[r²SCAN+D4] ClLaTe [#129]: static dielectric constant ε0 = 16.9
[r²SCAN] F6PbZn [#148]: static dielectric constant ε0 = 7.3
[r²SCAN] ClPbSTl [#36]: static dielectric constant ε0 = 40.3
[r²SCAN] B6O [R-3m]: static dielectric constant ε0 = 6.3
[r²SCAN+rVV10] RbSbS2 [C2/c]: static dielectric constant ε0 = 13.9
[r²SCAN+rVV10] tetragonal BiClO: static dielectric constant ε0 = 41.2
[r²SCAN] zircon-type AsLuO4: static dielectric constant ε0 = 9.6
[r²SCAN] O5V2 [#44]: static dielectric constant ε0 = 33.1 [observed: O5V2 (Pmmn): static permittivity = 13.8]
[r²SCAN+rVV10] IPZn2 [#122]: static dielectric constant ε0 = 11.7
[r²SCAN] GeLi2MgO4 [#13]: static dielectric constant ε0 = 15.0
[r²SCAN+rVV10] BeF3Na [#20]: static dielectric constant ε0 = 7.3
[r²SCAN+rVV10] spinel CdLu2Se4: static dielectric constant ε0 = 13.2
[r²SCAN] Co2O3 [R-3c]: static dielectric constant ε0 = 13.7 [observed: Co2O3 (spinel type): static permittivity = 9.6]
[r²SCAN] Ag2TaNbO6 [R3]: static dielectric constant ε0 = 84.0 [observed: AgNb0.5Ta0.5O3 (alloy): static permittivity = 285 (ceramic, at 2.4 GHz)]
[r²SCAN+rVV10] avogadrite (KBF4) [Pnma]: static dielectric constant ε0 = 4.9
[r²SCAN] orthorhombic CaHfO3: static dielectric constant ε0 = 29.3
[r²SCAN+rVV10] AgAlI4 [#63]: static dielectric constant ε0 = 8.3
[r²SCAN] Mg2P2Zn [#156]: static dielectric constant ε0 = 23.7
[r²SCAN+rVV10] INaO6Sr2 [#148]: static dielectric constant ε0 = 11.6
[r²SCAN+rVV10] alpha-GeSe [Pnma]: static dielectric constant ε0 = 19.1
[r²SCAN+D4] BrClLiO2 [#12]: static dielectric constant ε0 = 5.7
[r²SCAN+rVV10] BGeLiO4 [#82]: static dielectric constant ε0 = 6.2 [observed: static permittivity = 6.28 (polycrystal, 97% dense, Hakki-Coleman microwave resonator)]
[r²SCAN+rVV10] Li2MoO4 [C2/c]: static dielectric constant ε0 = 13.2 [observed: Li2MoO4 (R-3): static permittivity = 5.5 (ceramic, microwave frequency)]
[r²SCAN+rVV10] GeK4Se4 [#218]: static dielectric constant ε0 = 6.5
[r²SCAN] LiBeSb [P63mc]: static dielectric constant ε0 = 16.9
[r²SCAN+rVV10] K2Sn2O3 [I213]: static dielectric constant ε0 = 8.7
[r²SCAN] monoclinic O6SbScSr2: static dielectric constant ε0 = 19.4 [observed: O6SbScSr2 (tetragonal): static permittivity = 12.5 (at 1 MHz)]
[r²SCAN] K2LiNaO8S2 [#143]: static dielectric constant ε0 = 11.7
[r²SCAN+rVV10] F3H2NZn2 [#11]: static dielectric constant ε0 = 7.0
[r²SCAN] Ba3Ti3O6(BO3)2 [P31m]: static dielectric constant ε0 = 27.5
[r²SCAN+rVV10] NaO8Pa3 [#221]: static dielectric constant ε0 = 25.0
[r²SCAN] K2ScTcO6 [Fm-3m]: static dielectric constant ε0 = 73.2